Simulation summary

PET-OMat-S+D3(BJ) (machine-learned potential) gives Al2TeSe (space group No. 187) a volume of 28 Å³/atom.
PBEsol predicts that an As atom occupying a P lattice site (AsP) in ZrRuP (zirconium ruthenium phosphide) (space group No. 62) (1 out of 8) has a density of states N(E) averaged over approximately E_F ± 0.4 eV of 0.553 states/eV per atom.
PBE predicts that CuPt-ordered InAlP2 (space group R3m) has a volume of 23 Å³/atom.
PBE+D3(BJ) predicts that a neutral Se monovacancy (VSe) (site 1 of 4) in ZrSnSe4 (space group No. 164) (pure-element reservoirs, 36-atom supercell) has a defect formation energy of 1.3 eV.
MACE-MPA-0 (machine-learned potential) gives a Cu atom occupying an Ag lattice site (CuAg) (next to 12 Ag) in Ag3Al4 (space group No. 139) (1 out of 15) an energy of substitution of 0.3 eV.
MS2 predicts that zinc-blende aluminum phosphide(110) surface (space group No. 216) (9.7-Å-thick slab) has an E_vac − E_CBM of 4.6 eV.
PBE gives Pb substituting for Hf in HfZr2N3 (space group I4/mmm) (1 in 5) an a of 3.268 Å, a lattice parameter c of 13.90 Å, a ⟨d_NN⟩ (dopant site, 6-fold coordination) of 2.491 Å and a ΔV_atom/V_atom of 3.270 %.
PBE+D3(BJ) gives W3MoS8 (space group No. 8) an a of 10.93 Å, a cell length b of 6.313 Å, a lattice parameter c of 6.292 Å, a crystal density of 7.222 g/cc, a mean nearest-neighbor separation of 2.404 Å and a β (conventional cell) of 106.8 °.
SevenNet-0 (machine-learned potential) gives PbZrO3 (space group P4mm) a volume of 15 Å³/atom. Measurements on PbZrO3 (Pbam) find a volume of 14.27 Å³/atom (100 K, diffraction).
HSE06@PBE predicts that wurtzite cadmium sulphide(11-20) surface (4.1-Å-thick slab) has a theoretical bandgap of 3.3 eV. In the lab, bulk CdS (P63mc) shows a band gap of 2.58 eV (at 1.3 K).
PBE+D3(BJ) gives InGaSSe (space group R3m) (remark: without LO-TO splitting) a maximum zone-center phonon frequency (no LO-TO splitting) of 295 1/cm.
PBEsol gives a neutral Cd monovacancy (VCd) (site 1 of 4) in Cd2HgS3 (space group No. 156) (periodic cell with 36 atoms) an average displacement of first-nearest-neighbor atoms away from the defect site of -0.125 Å and a max. displacement of host atoms of 0.233 Å.